DFT results

Within HSE06, Al2NbVO8 in Pmma (biaxial ε∥ = -1.2%, (001) plane) is found to have a calculated bandgap of 4.6 eV. Within PET-MAD-S 1.6 (machine-learned potential), CuNiAl12 in R-3 (uniaxial strain ε = -1% along [11-20]) is found to have an average volume per atom of 15 Å³ per atom. Within PET-OMat-S (machine-learned potential), Mn4TaNbO9 in P3c1 is found to have an average volume per atom of 12 Å³ per atom. Within LAK, SrO4 in C2/c is found to have a reflectivity at 589 nm of 88.19 %, a refractive index at 589 nm of 0.040, a k (589 nm) of 0.516, a refractive index at 193 nm of 1.583 and a k (193 nm) of 0.272. Cs3MoO3Br3 in R3 was studied in TM (remark: doubtful: it includes the strain energy of another functional's geometry), where its formation energy from the elements equals -1.9 eV atom⁻¹. Within HSE06, Ba2YInAg2S2Se4 in C2/m (+1.5% uniaxial strain along [100]) is found to have a d_max from S to its first coordination shell of 3.148 Å and a strain averaged over the two transverse directions of -0.338 %. magnesium ditantalate in C2/m (at the lattice parameters of MgV2O6) was studied in HSE06, where its calculated Eg^dir equals 6.082 eV and its median of the energy distribution of optical transitions equals 10.54 eV. When MgTa2O6 (P42/mnm) is measured, the optical gap is 4.28 eV (at an unstated temperature, from the absorption edge in transmission, on a single crystal). Within MACE-MPA-0 (machine-learned potential), HfZr2Ge2 in P3m1 is found to have an average volume per atom of 23 Å³ per atom. Sr2Cu2GaGe3 in Amm2 was studied in HSE06, where its calculated bandgap equals 0.0 eV. Within r2SCAN0, chalcopyrite silver aluminum diselenide in I-42d (uniaxial strain ε = -0.8% along [110]) is found to have a strong-absorption onset (α = 10 μm⁻¹) of 4.525 eV, a reflectivity at 589 nm of 16.41 %, a refractive index at 589 nm of 2.362, a k (589 nm) of 0.000, a refractive index at 193 nm of 2.682 and a k (193 nm) of 1.341. In the lab, unstrained AgAlSe2 (chalcopyrite, I-42d) shows a refractive index of 2.47. PtCu3Al6 in P3m1 was studied in r2SCAN, where its ρ_calc equals 6.072 g/cm^3, its ⟨dNN⟩ equals 2.463 Å, its a equals 4.157 Å, its c-axis length equals 10.01 Å and its Pt-site bond length averaged over the 11 nearest neighbours equals 2.641 Å. TiNb11 in Cmmm was studied in HSE06, where its DOS within ~0.4 eV of EF equals 1.181 states/eV per atom. AgNi8In3 in R3m (biaxial ε∥ = +1.5%, (10-10) plane) was studied in mBEEF, where its DOS within ~0.4 eV of EF equals 1.040 states/eV per atom. Hf2MnCo3 in R-3m (biaxial ε∥ = -1%, (0001) plane) was studied in PBEsol (remark: doubtful), where its magnetocrystalline anisotropy energy (positive for an easy axis) equals -0.241 meV atom⁻¹ and its magnetocrystalline anisotropy constant K (K > 0 for an easy axis) equals -2.963 MJ/m³. Hf5Te4 in I4/m (+1% equibiaxial strain in (001), other strain components zero) was studied in r2SCAN, where its ⟨dNN⟩ equals 2.931 Å, its shortest Te nearest-neighbour distance equals 2.909 Å and its d_max from Te to its first coordination shell equals 3.104 Å. hexagonal WC in P-6m2 (-3% uniaxial strain along [11-20]) was studied in r2SCAN, where its strain averaged over the two transverse directions equals 0.617 %. BaSrAu3 in Amm2 (external pressure of 6 GPa) was studied in r2SCAN, where its DOS within ~0.2 eV of EF equals 0.409 states/eV per atom. Within r2SCAN, MnFe4Co3 in Pmm2 is found to have a calculated bandgap of 0.0 eV. Within PBEsol, Ti2MoSi2 in P4/mbm is found to have an average volume per atom of 14 Å³ per atom. Ge3Si3C4 in R3m (at 4 GPa) was studied in MN15-L, where its DOS within ~0.2 eV of EF equals 0.190 states/eV per atom. Within PBEsol, YFO in R-3c (remark: doubtful) is found to have an average volume per atom of 10 Å³ per atom. In the lab, YFeO3 (Pnma) shows a volume of 11.19 Å³/atom (diffraction). Within LAK, SbP3 in R3 is found to have a median of the energy distribution of optical transitions of 3.282 eV. cadmium diarsenide in I4122 (biaxial ε∥ = -0.8%, (100) plane) was studied in r2SCAN (remark: doubtful), where its harmonic mean of the directional hole effective masses equals 0.211 m_0. When unstrained CdAs2 (I4122) is measured, the hole mass is 0.094 m_e (along c, cyclotron resonance). Rb3SiTe3 in C2/m (on the lattice of K3SiTe3) was studied in HSE06, where its calculated Eg^dir equals 2.950 eV.